DFT results

Within HSE06 hybrid DFT, PtVO₄ (I4₁md) is found to have a volume of 10.2 Å³ per atom.
Within r2SCAN+rVV10, GeSiTe₃ (P1̄) is found to have a density of 4.65 g/cm³, an energy above competing phases of 5 meV/atom and a cohesive energy of 3.35 eV/atom.
Within r2SCAN meta-GGA, Heᵢ in orthorhombic La₂CoO₄ is found to have a binding energy of one added He atom of -1.01 eV, a volume that one added He atom takes up of 4.5 Å³ and a change of the cell's net moment with one He atom added of 0.00 μB.
Within r2SCAN+rVV10, dicalcium magnesium disilicate (Ca₂MgSi₂O₇) (P4̄2₁m) is found to have a volume of 12.6 Å³ per atom. As measured, it has a volume of 12.81 Å³/atom (diffraction).